crystal  space group  case  functional  mean atomic volume [Å³/atom]  expt.
BaAg2GeS4  I-42m  -  PET-OMat-S+D3(BJ) (machine-learned potential)  23  volume = 23.36 Å³/atom (diffraction)
Nb4S3Te5  Pm  -  r2SCAN+D3(BJ)  25  -
Hf1 O4 Si1  P2, monoclinic  -  MACE-MPA-0 (machine-learned potential)  17  Hf1 O4 Si1 (I41/amd): volume = 10.73 Å³/atom (diffraction)
Sn2SiGeO8  Pmmm  +1% biaxial strain in the (001) plane  AM05  11  -
Al3 In1 N4  Cm, monoclinic  uniaxial strain ε = -1.5% along [010]  PET-OMat-S (machine-learned potential)  12  -
hcp Cu  P63/mmc  at 9 GPa  SevenNet-l3i5 (machine-learned potential)  11  Cu (Fm-3m) at ambient pressure: volume = 11.81 Å³/atom (diffraction)
TaW2Mo3  Pm  +1.5% uniaxial strain along [100]  EAM (force field)  16  -
2H-SiGe  -  under biaxial strain of +2.4% in the (101̄0) plane  PW91  23  -
NaInB2C2  P-3m1  at 3 GPa  PET-OMat-S (machine-learned potential)  11  -
Si3 W2 Zr3  P6₃/mcm, hexagonal  -  MACE-MPA-0 (machine-learned potential)  17  -
ramsdellite MnO₂  -  -  DFT-PBEsol  10  volume = 9.87 Å³/atom (diffraction)
Cd6 S3 Se1 Te2  P3m1, trigonal  under biaxial strain of +1.5% in the (0001) plane  Stillinger-Weber (force field)  29  -